DFT results

- Ti6In2N (space group P4/mmm), (112) face: r²SCAN workfunction 4.40 eV
- ordered Zr0.75Ti0.25N (space group Pm-3m): r²SCAN ΔH_f -1.89 eV atom⁻¹
- Nb2Mn3Al (space group P63/mmc), no spin: r²SCAN ΔH_f -0.01 eV atom⁻¹
- LaZn5 (space group P6/mmm): r²SCAN+rVV10 ΔH_f -0.35 eV atom⁻¹ [observed: formation enthalpy = -188.4 kJ/mol (powder, 298 K, solution calorimetry in liquid tin)]
- CuMg2V2O8 (space group P21/c): r²SCAN+U crystallographic density D_x 3.95 g/cc, energy relative to competing phases 8 meV/atom
- CuCd2InS4 (space group I-42m): the study of doping limits (r²SCAN, against HSE06's band edges) lowest Fermi level attainable by p-type doping, referenced to the VBM 0.57 eV, depth of the n-type pinning level below the bottom of the conduction band -0.06 eV
- Mg2InSbO6 (space group R3): HSE06 ΔH_f -2.06 eV atom⁻¹
- In2Ti5N3 (space group R-3m), (0001) surface: PBEsol surface energy σ 1.95 J m⁻²
- CoNi6Al (space group Fm-3m): r²SCAN bulk modulus B_0 209 GPa
- Ni2Al (space group P-3m1), (11-20) face, no spin: r²SCAN workfunction 4.91 eV
- Bi8In3Nb4PO28 (space group P2/m): HSE06 net magnetization 0.05 μ_B/atom
- Ta4Al2C (space group Fd-3m): r²SCAN cell volume per atom 15.1 Å3/atom
- CuIn5Te8 (space group C2), gap: HSE06, wavelength: 589, thickness: 500: an independent-particle absorption spectrum (r²SCAN, shifted to HSE06's gap) theoretical absorption onset relative to the band gap 0.56 eV, RI at 589 nm 3.83, 589 nm birefringence 0.084
- CaHf15O31 (space group P1): r²SCAN ΔH_f -3.74 eV atom⁻¹
- ordered CuGaTe0.5S1.5 (space group C2): r²SCAN+rVV10 net magnetization 0.00 μ_B/atom
- NiAl3 (space group Pnma): r²SCAN (remark: −2.25 eV and −1.83 eV on other faces) E_ads(F) from r2SCAN -2.142 eV
- thortveitite-type Mn2P2O7 (space group C2/m): r²SCAN+U shear modulus μ 53 GPa, modulus of elasticity in tension 139 GPa
- Zn2GeO4 (space group P4122), (001) face: r²SCAN E_vac − E_VBM 6.21 eV
- Pt7Cd (space group Fm-3m): r²SCAN ΔH_f -0.14 eV atom⁻¹
- BiGaTeO6 (space group P321): r²SCAN ΔH_f -1.43 eV atom⁻¹
- chalcopyrite CuGaTe2 (space group I-42d): DD-RSH-CAM with spin-orbit coupling theoretical band gap 1.48 eV [observed: band gap = 1.2 eV]
- CaCu4P2 (space group P42/mnm): r²SCAN cell volume per atom 14.2 Å3/atom
- Sc2AsSe (space group P63/mmc): PBEsol ΔH_f -1.61 eV atom⁻¹
- AuSi (space group Cmcm): r²SCAN+rVV10 bulk modulus B_0 63 GPa